Calculated properties

[r2SCAN+DMFT at 600 K with a fixed double counting, paramagnetic] Co2Ni13 (P-1): paramagnet's gap by DMFT = 0.0 eV, largest instantaneous local moment along one axis by DMFT = 1.64 μB, paramagnet's largest lasting local moment along one axis by DMFT = 0.97 μB
[G0W0 with the Bethe-Salpeter equation (from r2SCAN)] Ba3V2O8 (R-3m) (remark: estimated for the indirect exciton, with the direct one at 4.22 eV): calculated optical gap by G0W0 and the Bethe-Salpeter equation = 4.03 eV [observed: optical gap 3.57 eV (powder, diffuse reflectance edge)]
[DFT (r2SCAN)] Ni6AlSi (P4/mmm): bulk modulus = 222 GPa
[DFT (r2SCAN)] FeTa3N6 (Cm): volume = 13.9 Å³ per atom
[DFT (r2SCAN)] (100) NbWO4 surface (P2_1): ionization potential = 4.15 eV
[r2SCAN+rVV10] krypton difluoride (P2_1/c): net magnetic moment = 0.00 μB per atom
[r2SCAN+U] Cu3Si2O7 (P-3m1): formation energy = -1.81 eV per atom
[DFT (r2SCAN)] SrRu2Si (P2_1/m): calculated band gap = 0.00 eV